At the PBE+D3(BJ) level, ZnGeN2 [P-6m2] shows an atomic volume of 12.9 Å³ per atom. Experiment gives ZnGeN2 (Pna21) a volume of 11.40 Å³/atom (diffraction).